Ga6N5P [Cm], +3% uniaxial strain along [010] / MACE-MPA-0 (machine-learned potential) / mean atomic volume: 13.3 Å³/atom
CdHgSeTe [P3m1] / r2SCAN meta-GGA / mean atomic volume: 32.2 Å³/atom
TiSi2C3 [Imm2] / rev-vdW-DF2 / mean atomic volume: 11.3 Å³/atom
Mo2SSeTe2 [P-6m2], ordering with P-6m2 symmetry, 0% of pairs unlike / rev-vdW-DF2 / mean atomic volume: 22.2 Å³/atom
Sn2Ge5Si [Pm], ε_[100] = +1.5%, uniaxial / DFT (PBEsol) / mean atomic volume: 25.4 Å³/atom
Ti2V2Si3Hf [Pmmm] / r2SCAN meta-GGA / mean atomic volume: 14.8 Å³/atom
Pd3Mg [Cmmm], ε_[001] = -2.4%, uniaxial / MACE-MPA-0 (machine-learned potential) / mean atomic volume: 15.7 Å³/atom
Ag7Cd [Cmmm], +1% biaxial strain in the (010) plane / DFT-LDA / mean atomic volume: 16.6 Å³/atom
BiNaLi2 [Fm-3m] / RPBE / mean atomic volume: 22.4 Å³/atom
Mn3Cs2GeP4 [C222] / DFT (PBE) / mean atomic volume: 23.5 Å³/atom
ideal beta-cristobalite silicon dioxide, ε_[001] = +1.2%, uniaxial / DFT (PBEsol) / mean atomic volume: 17.2 Å³/atom [measured: unstrained SiO2 (Fd-3m): volume = 15.04 Å³/atom (diffraction)]
In4P2AsSb [P-4m2], at 8 GPa / r2SCAN meta-GGA / mean atomic volume: 25.7 Å³/atom
Ir3WO8 [Cmmm] / DFT (PBE) / mean atomic volume: 11.2 Å³/atom
AlInZn3O6 [R3m], ε_[0001] = -1%, uniaxial / DFT (PBEsol) / mean atomic volume: 11.4 Å³/atom
Sb2STe2 [R3m], biaxial ε_∥ = -0.5%, (0001) plane / PBE+D3(BJ) / mean atomic volume: 28.3 Å³/atom
cobalt monoboride [Pnma] / DFT (PBEsol) / mean atomic volume: 7.5 Å³/atom [measured: volume = 7.86 Å³/atom (diffraction)]